DFT results

crystal	space group	case	functional	remark	result	observed
BeO2	Pa-3	-	r2SCAN+D3(BJ)	-	lowest optical phonon at the zone centre (negative if imaginary) 365.6 cm⁻¹; mean electronic relative permittivity 3.523; long-wavelength refractive index (mean over directions) 1.877; birefringence (extraordinary less ordinary index) 0.000	-
SrCdOSe	P6_3mc	-	GGA-PBEsol	-	elastic constant C13 40.84 GPa; elastic constant C33 72.06 GPa; elastic constant C44 25.13 GPa; Poisson's ratio (Hill average) 0.317; longitudinal speed of sound in a polycrystal 4.031 km/s; transverse speed of sound in a polycrystal 2.085 km/s	-
LaCoNiP2	I-4m2	-	HSE12	doubtful: it relaxed to a cell whose proportions differ from the given one's by over 8%	lowest optical phonon at the zone centre (negative if imaginary) 130.6 cm⁻¹	-
Al2BAs2Sb	Imm2	-	GGA-PBEsol	-	static dielectric constant 12.6	-
GdOF	R-3m	-	LDA	-	magnetic moment 2.33 μB per atom	-
Cu3PTe4	P-43m	-	PET-OMat-S (machine-learned potential)	-	shear modulus (Hill average) 18.51 GPa; Young's modulus (Hill average) 49.89 GPa; elastic constant C11 72.36 GPa; elastic constant C12 45.70 GPa; elastic constant C44 23.06 GPa; Poisson's ratio (Hill average) 0.348	-
Li2SrTiO4	I-42m	-	PBEsol+D3(BJ)	-	elastic Debye temperature 493.6 K	-
WAgNi4	F-43m	-	GGA-PBEsol	-	volume 12.0 Å³ per atom	-
ZrNi2Si2	I4/mmm	-2.25% biaxial strain parallel to (110)	HSE12s	-	density of states within about 0.2 eV of the Fermi level 0.329 states/eV per atom; energy relative to the unstrained cell 14.29 meV/atom; mean in-plane stress, positive in tension -7.770 GPa	-
TaAlSi	Fdd2	-	r²SCAN	-	lattice constant a 4.967 Å; lattice constant b 8.828 Å; lattice constant c 8.399 Å; density 8.513 g/cm³; mean distance to the nearest neighbour 2.617 Å	-
MgZn2CdS2Se2	Pm	-	r²SCAN	-	theoretical band gap 2.02 eV	-
Cr3Si	Fm-3m	uniaxial strain ∥ [001]: +1.6%	SevenNet-0 (machine-learned potential)	-	energy relative to the unstrained cell 0.900 meV/atom; uniaxial stress, positive in tension 1.571 GPa	-
stannite-type CuMn2InSe4	I-42m	-0.75% biaxial strain in the (001) plane	r2SCAN+rVV10	-	largest spin moment on one atom 4.324 μB; energy relative to the unstrained cell 0.443 meV/atom; mean in-plane stress, positive in tension -0.390 GPa	-
LaNi2P2	I4/mmm	lattice fixed to that of ZrNi2P2	GGA-PBEsol	without LO-TO splitting	highest zone-center phonon 430 cm⁻¹	-
ZrZnAl2	P4/mmm	-	OFR2	-	density of states within about 0.2 eV of the Fermi level 0.239 states/eV per atom; mean Fermi velocity 8.402 10⁵ m/s	-
Pd3IrGeSi3	R3	-	GGA-PBEsol	-	lowest optical phonon at the zone centre (negative if imaginary) 79.34 cm⁻¹	-
Fe5Co	Cmmm	-	r²SCAN	-	volume 11.5 Å³ per atom	-
Ga2GeTe	I-42d	at 4 GPa	GGA-PBEsol	without LO-TO splitting	highest zone-center phonon 310 cm⁻¹	-
Ba2LaBiO6	C2/m	uniaxial strain ∥ [010]: -3%	HSE06	-	lowest optical phonon at the zone centre (negative if imaginary) 30.41 cm⁻¹	-
HfNbRuZn	I4/mmm	-	HSE06	-	longitudinal speed of sound in a polycrystal 4.706 km/s; transverse speed of sound in a polycrystal 2.244 km/s; elastic Debye temperature 294.4 K	-
HfNbNiSi3	Amm2	-	GGA-PBEsol	-	formation energy -0.54 eV per atom	-
orthorhombic LaScO3	Pnma	+1.6% biaxial strain parallel to (001)	evGW0@PBEsol	-	theoretical band gap 7.04 eV	unstrained LaScO3 (Pnma): band gap 6.0 eV (onset of optical conductivity)
CoSi	Pnma	-	optB86b-vdW	-	density of states within about 0.2 eV of the Fermi level 0.592 states/eV per atom	-
Fe2RuCd3	P4/mmm	-	PBEsol+SOC	-	magnetic moment 0.95 μB per atom	-